With LDA, we obtain for CdAu2Co4Li in Pmmm a magnetic moment of 0.75 μB/atom.

With PBEsol, we obtain for V3NbO8 in Cm (moments aligned ferromagnetically) a magnetic moment of 0.33 μB/atom.

With PBEsol, we obtain for Fe2CoNiB4 in Pm a magnetic moment of 0.14 μB/atom.

Calculations on SRO (SrRuO3) in Pm-3m (constrained to the SrHfO3 lattice) with SCAN yield a magnetic moment of 0.45 μB/atom. In the lab, unstrained SrRuO3 (orthorhombic perovskite, Pnma) shows a saturation moment per atom of 0.32 μB (single crystal, magnetization).

With revTPSS, we obtain for cubic double perovskite OsCaBa2O6 (remark: not the ground state) a magnetic moment of 0.20 μB/atom.

Calculations on NiFeSbBr in P3m1 (constrained to the FeNiAsBr lattice) with LDA yield a magnetic moment of 0.50 μB/atom.

With LDA, we obtain for PtVTe4 in P2/m (-1% (001) biaxial strain) a magnetic moment of 0.26 μB/atom.

With revPBE, we obtain for Co3Lu2Si5 in Ibam a magnetic moment of 0.03 μB/atom.

With PBE, we obtain for O3-potassium chromium disulfide (collinear AFM, moments changing sign from one (10-10) plane to the next) a magnetic moment of 0.00 μB/atom.

Calculations on MnPd2Co2 in R3m with PBEsol yield a magnetic moment of 1.51 μB/atom.

Calculations on Mn2SSe in P-6m2 with HSE03 yield a magnetic moment of 0.00 μB/atom.

With PBE, we obtain for GaMn2CrN in P4/mmm a magnetic moment of 0.45 μB/atom.